With DFT-PBEsol, we obtain for NbMoAl10 (No. 149) a unit cell dimension a of 4.925 Å, a length of lattice vector c of 8.921 Å, a mass per unit volume of 4.064 g/cm³ and a ⟨dNN⟩ of 2.756 Å.
Calculations on RbAgO (No. 139) (-1.5% equibiaxial strain in (100)) with WC yield an E_strain of 1.820 meV/atom and an avg. in-plane stress (+ = tension) of -0.842 GPa.
Calculations on In2GaAlO6 (No. 146) with WC (remark: doubtful: it includes the strain energy of another functional's geometry) yield a formation energy per atom of -2.0 eV/atom.
With DFT-PBEsol, we obtain for Co5Cu (No. 187) (+3% equibiaxial strain in (0001)) an average DOS within approximately ±0.2 eV of the Fermi level of 0.896 states/eV per atom, a spin polarization around the Fermi energy of -61.59 % and a maximum site-projected spin moment of 1.691 μB.
Calculations on Ti3MoSi3Ge (No. 6) (uniaxial [100] strain of -2%) with PET-MAD-S 1.6 (machine-learned potential) yield an E_strain of 1.439 meV/atom and a tension-positive uniaxial stress of -1.832 GPa.
Calculations on Cd2SeTe (No. 160) (+3% equibiaxial strain in (0001)) with GW (G₀W₀@PBE) yield a computed band gap of 0.8 eV.
Calculations on Zr3TiN4 (No. 74) with PET-OMAD-S (machine-learned potential) yield a formation energy per atom of -1.9 eV/atom.
Calculations on WSi3C4 (No. 156) (+2.25% equibiaxial strain in (0001)) with DFT-PBE yield an average DOS within approximately ±0.4 eV of the Fermi level of 0.194 states/eV per atom, an E_strain of 16.78 meV/atom and an avg. in-plane stress (+ = tension) of 10.26 GPa.
With DFT (LDA), we obtain for α-NiS (P63/mmc) (-1.2% biaxial strain in the (0001) plane) an atomic volume of 12 Å3/atom. In the lab, unstrained NiS (P63/mmc) shows a volume of 13.60 Å³/atom (diffraction).
With DFT-PBE, we obtain for CdHgBe2S4 (No. 156) a formation energy per atom of -0.6 eV/atom.
With r2SCANh, we obtain for Ca2Ti2MnO8 (No. 12) (-1% equibiaxial strain in (001)) a computed band gap of 3.8 eV.
With PBE+D3(BJ), we obtain for Ga4AsSb3 (No. 38) a computed band gap of 0.0 eV. Measurements on GaAs0.25Sb0.75 (alloy, F-43m) find a band gap of 0.68 eV (polycrystal, 300 K, optical).
With DFT-PBEsol, we obtain for Ni5Cu3Al4 (No. 156) (under 15 GPa) a volume strain εV of -7.100 %.
With PET-OMAD-S (machine-learned potential), we obtain for Pd2BiAs (No. 187) a c44 of 20.23 GPa, a Hill-averaged Poisson ratio of 0.452, a longitudinal acoustic velocity (polycrystalline average) of 3.551 km s⁻¹, a speed of sound (shear waves, polycrystal) of 1.052 km s⁻¹ and an elastic Debye temperature θD of 132.4 K.
With SevenNet-0 (machine-learned potential), we obtain for HfTiSiGeO8 (No. 119) a bulk modulus K of 207 GPa.
With CHGNet 0.3.0 (machine-learned potential), we obtain for SnGe7 (Cm) (+2% biaxial strain in the (001) plane) an atomic volume of 25 Å3/atom.